Computed values

- sphalerite-type CdTe, +3% (001) biaxial strain: PBEsol atomic volume 34.4 Å^3/atom; vs experiment: unstrained CdTe (F-43m): volume 34.01 Å³/atom (diffraction)
- WMoC (P3m1): PBEsol atomic volume 12.3 Å^3/atom